Crystal; Space group; Case; observed; Method; Remark; Result
Zr4NiGaN2; P-6m2; -1.5% biaxial strain in the (0001) plane; -; SOGGA; -; computed band gap 0.00 eV
Sc2Cr2CSi2; C2/m; at 4 GPa; -; SCAN+rVV10; -; density of states within about 0.2 eV of the Fermi level 0.328 states/eV per atom
zinc zirconate; I4/mcm; -; -; HSE06; -; computed smallest direct gap 2.092 eV
ThRhP; F-43m; -; -; r²SCAN; doubtful; hole mass (harmonic mean over directions) 0.255 m_e
LuSbO3; R3m; -; -; HSE06; -; "hole mass (harmonic mean over directions) 2.003 m_e; shear modulus (Hill average) 28.87 GPa; Young's modulus (Hill average) 76.90 GPa; Poisson's ratio (Hill average) 0.332; longitudinal speed of sound in a polycrystal 4.128 km/s; transverse speed of sound in a polycrystal 2.071 km/s"
SeO2Cl2; Fdd2; at 8 GPa; -; BLYP+D3(BJ); doubtful: it relaxed to a cell whose proportions differ from the given one's by over 8%; volume 16.9 Å³ per atom
InMnRh2; P4/mmm; -; -; WC; -; orbital moment of the most magnetic element 0.033 μB
AsTlF6; R-3; -; -; GGA-PBEsol; -; computed smallest direct gap 1.555 eV
BaBiAsO6; P312; -; -; HSE06; -; computed band gap 3.33 eV
CaS2C2O6F6; R-3; +1.2% biaxial strain in the (0001) plane; -; evGW@r2SCAN; -; computed smallest direct gap 11.40 eV
scandium monoselenide; P63/mmc; on the lattice of ScTe; -; r2SCAN+rVV10; doubtful; mean Fermi velocity 2.406 10⁵ m/s
ScZr5; Cm; -; -; r²SCAN; -; density of states within about 0.2 eV of the Fermi level 0.721 states/eV per atom
MnTeS2; R-3m; -2% biaxial strain in the (0001) plane; -; r²SCAN; -; computed band gap 0.00 eV
NaRuFeP2; C2; -; -; PBEsol+DMFT; -; "largest lasting moment of a d shell in the paramagnet 0.318 μB; largest instantaneous moment of a d shell 1.716 μB; mass enhancement of the quasiparticles 1.292"
Ca2Rh3Zn; R-3m; -1% uniaxial strain along [0001]; -; r²SCAN; -; "lattice constant a 5.453 Å; lattice constant c 12.32 Å; density 7.136 g/cm³; mean distance to the nearest neighbour 2.725 Å; shortest distance from Zn to its first shell of neighbours 2.587 Å; longest distance from Zn to its first shell of neighbours 2.587 Å"
Ni12AlAgCu2; P-1; +3% biaxial strain in the (010) plane; -; r²SCAN; -; "lattice constant a 4.450 Å; lattice constant b 6.487 Å; lattice constant c 6.850 Å; density 8.765 g/cm³; mean distance to the nearest neighbour 2.439 Å; shortest distance from Ag to its first shell of neighbours 2.536 Å"
Hf2TaSe6; C2/m; -; -; rev-vdW-DF2; -; "density 7.690 g/cm³; mean distance to the nearest neighbour 2.635 Å; lattice constant a 16.50 Å; lattice constant b 3.635 Å; lattice constant c 7.610 Å; β of the conventional cell 106.8 °"
C2H5O3Re; P21/c; at 4.5 GPa; -; rVV10; doubtful: two programs disagree under rVV10; hole mass (harmonic mean over directions) 4.306 m_e
AgCu5; R32; on the lattice of RhCu5; -; optB88-vdW; -; density of states within about 0.2 eV of the Fermi level 0.310 states/eV per atom
Ru4Co2PdNi; Amm2; -; -; PET-OMat-S (machine-learned potential); -; bulk modulus 228 GPa
normal spinel magnesium aluminium oxide; -; -1.5% uniaxial strain along [111]; unstrained MgAl2O4 (Fd-3m): volume = 9.45 Å³/atom (diffraction); rigid-ion Morse (force field); -; volume 9.3 Å³ per atom
Ba3CaHf2O8; P-3m1; -; -; GGA-PBEsol; -; computed band gap 3.62 eV
Sr2CoPt3Si4; P-4m2; -; -; AM05; -; volume 17.4 Å³ per atom
Ba2InGaO5; Cm; -; -; LDA; -; electron effective mass 0.31 electron masses